First-principles data

* trigonal TaSiC$_2$ (P3m1), -2.4% uniaxial strain parallel to [0001]: PBE electronic DOS in a window of about ±0.2 eV centered on the Fermi energy 0.236 states/eV per atom
* orthorhombic CoRh (Imma): r2SCAN (remark: doubtful: it includes the strain energy of another functional's geometry) E − E(R$\bar{3}$m ordering) 223.2 meV atom⁻¹
* orthorhombic MoHfS$_5$ (Pmn2$_1$): PBEsol theoretical density 4.091 g/cm³, mean nearest-neighbor separation 2.310 Å, cell parameter a 4.637 Å, unit cell dimension b 4.793 Å, unit-cell parameter c 15.88 Å, ⟨d⟩ from the Hf site to its 6 NNs 2.493 Å
* hexagonal ordered MnSe$_{0.5}$Te$_{0.5}$ (P$\bar{6}$m2), +0.8% biaxial strain parallel to (0001): PBE cell parameter a 3.952 Å, unit-cell parameter c 6.300 Å, theoretical density 6.168 g/cm³, mean nearest-neighbor separation 2.743 Å, minimum first-shell distance around Mn 2.712 Å, longest Mn bond length in the first coordination shell 2.932 Å
* orthorhombic silicon(IV) selenide, +0.5% biaxial strain parallel to (100): SevenNet-0+D3(BJ) (machine-learned potential) (remark: doubtful: it relaxed to a cell whose proportions differ from the given one's by over 8%) cell volume per atom 26.8 Å³ per atom; vs expt.: unstrained SiSe2 (Ibam): volume = 28.25 Å³/atom (diffraction)
* orthorhombic Ti$_2$ScKO$_6$ (Amm2): r2SCAN electron effective mass m* 2.18 m₀
* zinc aluminate spinel, +1.5% uniaxial strain parallel to [111]: rigid-ion Morse (force field) total energy per atom referenced to zero strain 2.118 meV atom⁻¹, stress along the uniaxial loading direction (positive for tension) 4.867 GPa
* K2SbNbO6 (P4/mmm): HSE06@PBE calculated lowest direct bandgap 2.964 eV
* h-boron nitride, -3% uniaxial strain parallel to [1$\bar{1}$00]: GW (G0W0 from PBE) calculated lowest direct bandgap 5.190 eV; vs expt.: BN (hexagonal (h-BN), P63/mmc): smallest direct gap = 6.45 eV (film, doped, 300 K, photocurrent excitation spectroscopy)
* tetragonal tantalum(III) nitride (TaN) (I4$_1$md): PET-OMat-S (machine-learned potential) cell volume per atom 11.0 Å³ per atom; vs expt.: TaN (P6/mmm): volume = 11.28 Å³/atom (diffraction)
* HfPtSe4 (C2/m): rev-vdW-DF2 electronic DOS in a window of about ±0.2 eV centered on the Fermi energy 0.136 states/eV per atom
* monoclinic Ni$_2$PdFe$_3$ (C2/m), -2% biaxial strain parallel to (001): PET-OMat-S (machine-learned potential) total energy per atom referenced to zero strain 8.634 meV atom⁻¹, mean biaxial stress (tension positive) -5.740 GPa
* rhombohedral potassium hexafluoroarsenate(V), +3% uniaxial strain parallel to [11$\bar{2}$0]: PET-MAD-S 1.6 (machine-learned potential) total energy per atom referenced to zero strain 1.324 meV atom⁻¹, stress along the uniaxial loading direction (positive for tension) 0.975 GPa
* rhombohedral magnesium metagermanate (MgGeO$_3$) (R32), +1.2% biaxial strain parallel to (0001): PBEsol total energy per atom referenced to zero strain 3.091 meV atom⁻¹, mean biaxial stress (tension positive) 4.565 GPa
* ThCr2Si2 (I4/mmm), +3% biaxial strain in the (001) plane: PBEsol magnetic moment 0.00 μB per atom
* SrTiO3 (P63/mmc), +1.2% biaxial strain in the (0001) plane: r2SCAN+D3(BJ) electron effective mass m* 0.69 m₀; vs expt.: SrTiO3 (Pm-3m): electron mass = 1.5 mₑ (a cyclotron mass, at a low temperature, by quantum oscillations, on electron-doped single crystals)
* monoclinic ordered Si$_{0.5}$Ge$_{0.5}$ (Cm): GFN1-xTB (tight binding) calculated lowest direct bandgap 0.360 eV
* In$_3$BiSe$_2$Te$_4$, 2D sheet: LDA (remark: doubtful) electron affinity (EA) 5.11 eV
* layered hexagonal aluminium nitride (P6$_3$/mmc), +2.4% uniaxial strain parallel to [0001]: PBE average lateral strain -0.566 %
* orthorhombic In$_3$NSb$_2$ (Immm): PBE electronic DOS in a window of about ±0.2 eV centered on the Fermi energy 0.346 states/eV per atom
* SnHf$_2$S$_3$Se$_3$, 2D sheet, under an in-plane biaxial strain of -3%: HSE06@PBE ionisation energy 6.14 eV
* wurtzite GaAs (P63mc), +2.4% biaxial strain in the (0001) plane, other dimensions held: Tersoff (force field) lowest zone-center optical phonon frequency (negative if imaginary) 98.50 cm-1
* monoclinic Al$_4$NbMo (P2): PBE cell volume per atom 16.2 Å³ per atom
* orthorhombic CuInO (Cmme): PBEsol cell volume per atom 17.0 Å³ per atom
* La2ScAlO6 (R-3), -1% biaxial strain in the (0001) plane: PET-OMat-S (machine-learned potential) total energy per atom referenced to zero strain 2.721 meV atom⁻¹, mean biaxial stress (tension positive) -3.566 GPa
* Co2Au2In3Al3 (Pm): r2SCAN (remark: doubtful) electronic DOS in a window of about ±0.2 eV centered on the Fermi energy 0.324 states/eV per atom
* cubic actinium dihydride (AcH$_2$) (Fm$\bar{3}$m): r2SCAN cell parameter a 5.919 Å, theoretical density 7.336 g/cm³, mean nearest-neighbor separation 2.563 Å, minimum first-shell distance around Ac 2.563 Å, longest Ac bond length in the first coordination shell 2.563 Å; vs expt.: a = 5.67 Å (CaF2 type, hydrogen content uncertain, AcH2+x, X-ray diffraction), density = 8.35 g/cm³ (CaF2 type, hydrogen content uncertain, AcH2+x, X-ray diffraction)
* TaAsI (R3m), at 1 GPa: r2SCAN+rVV10 (remark: doubtful: the average over energy may be far from the value at the Fermi level itself, and can even change the other way) electronic DOS in a window of about ±0.2 eV centered on the Fermi energy 0.439 states/eV per atom
* double perovskite strontium magnesium tungstate (I4/m): PBEsol cell volume per atom 12.4 Å³ per atom
* orthorhombic Co$_{12}$W$_2$TaTi (Amm2), +1.5% biaxial strain parallel to (001): PBEsol cell volume per atom 11.4 Å³ per atom
* tetragonal ordered Sn$_{0.5}$Ge$_{0.5}$O (P4/nmm), +0.8% biaxial strain parallel to (001): LDA cell volume per atom 14.8 Å³ per atom
* Mg3P2 (Pn-3m): HSE06 calculated VBM–CBM gap 1.76 eV; vs expt.: Mg3P2 (Ia-3): band gap = 1.6 eV (approximate value)